Computed values

- GeSiO₄ in P4̄2₁m, neutral silicon-site vacancy (VSi), 24-atom supercell, referenced to the pure elements: MACE-MPA-0 (machine-learned potential) defect formation enthalpy ΔHf 13.6 eV
- tungsten molybdenum nitride (WMo₇N₈) in P6̄m2, bismuth on the molybdenum site (BiMo) (site 4 of 4), 14.3% Bi doping: DFT-PBE electronic DOS in a window of about ±0.4 eV centered on the Fermi energy 0.336 states/eV per atom
- Cd₅S₃SeTe (112̄0) in R3m, 8.5-Å-thick slab: PBE+D3(BJ) electron affinity χ 4.2 eV
- gallium arsenide (GaAs), (101̄0) surface slab, ca. 10 Å thick, outermost arsenic exchanged for antimony: HSE06@PBE (remark: doubtful: the step to a band edge, which was taken from another method's bands, may not hold here) electron affinity χ 3.6 eV
- Si4C3Sn in Cm: GFN1-xTB (tight binding) mean atomic volume 14 Å3/atom
- manganese vanadium oxide (Mn₂V₂O₇) in C2/m: optB86b-vdW total magnetic moment per atom 0.9 μB/atom
- Cd₃S₂Se in P3m1, neutral cadmium-site vacancy (VCd) (next to 3 S and 1 Se), 24-atom supercell, referenced to the pure elements: SevenNet-l3i5+D3(BJ) (machine-learned potential) defect formation enthalpy ΔHf 3.2 eV
- aluminum indium nitride (Al₂InN₃) in P3̄m1, (101̄0) surface, 7.9-Å-thick slab: DFT-PBE vacuum work function 4.6 eV
- alpha-As2Te3 in C2/m: HSE06@PBE calculated E_gap 0.8 eV [expt.: band gap 1.0 eV (monoclinic, 0 K)]
- Sc-Pb compound Sc₂Pb in P6₃/mmc, (101̄0) surface, 4.4-Å-thick slab: DFT (LDA) electronic DOS in a window of about ±0.2 eV centered on the Fermi energy 1.566 states/eV per atom
- rock-salt NbC in Fm-3m: DFT-r2SCAN (remark: doubtful) electronic DOS in a window of about ±0.4 eV centered on the Fermi energy 0.347 states/eV per atom
- AlIn₃P₂As₂ in Fmm2: DFT-r2SCAN (remark: doubtful: it includes the strain energy of another functional's geometry) enthalpy of mixing ΔH_mix from the P4̄m2 end members In₂PAs and Al₂PAs 3.221 meV per atom
- calcium aluminum silicide (CaAl₂Si₂) in P3̄m1, lead on the aluminum site (PbAl), site fraction 1/12: DFT-PBE unit-cell edge length a 4.209 Å, unit cell dimension c 7.091 Å, average bond length at the dopant site (4 nearest neighbors) 2.732 Å, relative variation of the volume per atom 2.293 %
- TiMoN in I41md, (110) surface, 7.4 Å film: DFT-PBEsol electronic DOS in a window of about ±0.2 eV centered on the Fermi energy 0.827 states/eV per atom
- SnSi3 in R-3m, neutral Sn interstitial, 32-atom cell, Sn-rich: DFT-r2SCAN defect formation enthalpy ΔHf 3.7 eV
- C15 YIr2 in Fd-3m, Ni substituting for Ir, 1 in 16: DFT-PBEsol unit-cell edge length a 7.470 Å, average bond length at the dopant site (6 nearest neighbors) 2.595 Å, relative variation of the volume per atom -1.002 %
- body-centered cubic Nb, neutral niobium self-interstitial (Nbᵢ), 32-atom supercell, referenced to the pure elements: DFT-PBEsol defect formation enthalpy ΔHf 5.2 eV
- Cd₂Hg₃SeTe₄ (100) in Imm2, 4.6-Å-thick slab: LAK calculated Eg (direct) 1.704 eV
- otavite (CdCO₃) in R3̄c: DFT-PBEsol average high-frequency dielectric constant 3.387, long-wavelength refractive index n∞ averaged over polarisation directions 1.840, birefringence (ne − no) -0.256 [expt.: refractive index 1.605 (at 589 nm, along c, tabulated mineral optical data)]
- Ge₂SnSiO₈ in P1, neutral silicon antisite on the germanium site (SiGe) (site 1 of 2), 36-atom supercell, referenced to the pure elements: PBEsol+D3(BJ) (remark: doubtful: it includes the strain energy of another functional's geometry) defect formation enthalpy ΔHf -3.4 eV
- Co-Pt-Ni-Al compound Co₂PtNiAl₄ in P4/mmm, (110) surface, 4.0-Å-thick slab: DFT-PBEsol vacuum work function 4.9 eV
- Ga₂NAs (112̄0) in R3m, 7.2-Å-thick slab: DFT-PBEsol calculated Eg (direct) 0.779 eV
- potassium oxide (K₂O) in P3̄, (0001) surface, 9.1-Å-thick slab: PBE+D3(BJ) valence band maximum below the vacuum level 1.6 eV
- TiW in Cmmm, Hf substituting for Ti, 25% Hf: DFT (LDA) electronic DOS in a window of about ±0.4 eV centered on the Fermi energy 1.185 states/eV per atom
- Al₈Se₅S₃ in P3m1, tin on the aluminum site (SnAl) (site 5 of 8), site fraction 1/24: r2SCAN+D3(BJ) (remark: doubtful) M_tot per cell 0.375 μB, largest local magnetic moment (spin contribution) 0.017 μB
- Co-Fe compound CoFe in R3̄m, (112̄0) surface, 7.6-Å-thick slab: DFT-PBE vacuum work function 4.1 eV
- A15 Nb3Ge in Pm-3n, neutral Nb vacancy, 32-atom cell, Nb-rich: DFT-r2SCAN defect formation enthalpy ΔHf 1.8 eV
- MoP in P63/mmc, (11-20) surface, 4.8 Å film: PET-MAD-S 1.6 (machine-learned potential) γ_surf 2.2 J/m2
- InGaSeTe in P6̄m2, silicon on the gallium site (SiGa), biaxially strained by -0.5% in the ordered crystal's own (0001) plane, 1 out of 8: PBE+D3(BJ) ΔE_sub 1.5 eV
- scandium lutetium aluminum oxide (ScLuAl₂O₆) in P3̄m1, chlorine on the oxygen site (ClO) (site 1 of 3), site fraction 1/18: DFT-PBE ΔE_sub 5.6 eV
- beta-GaS, 2D form, 1 layer thick: r2SCAN+D3(BJ) cleavage energy Ecl 0.3 J/m2
- Pt2Mo-type VNi₂ (001) in Immm, 11.3-Å-thick slab: optB86b-vdW electronic DOS in a window of about ±0.2 eV centered on the Fermi energy 1.209 states/eV per atom